Task: estimate the Stillinger-Weber (force field) result for zinc blende gallium(III) nitride (under uniaxial strain of +0.75% in the [111] direction).
Answer: V/N 11.5 Å^3/atom
Experimentally, unstrained GaN (P63mc) has a volume of 11.52 Å³/atom (diffraction).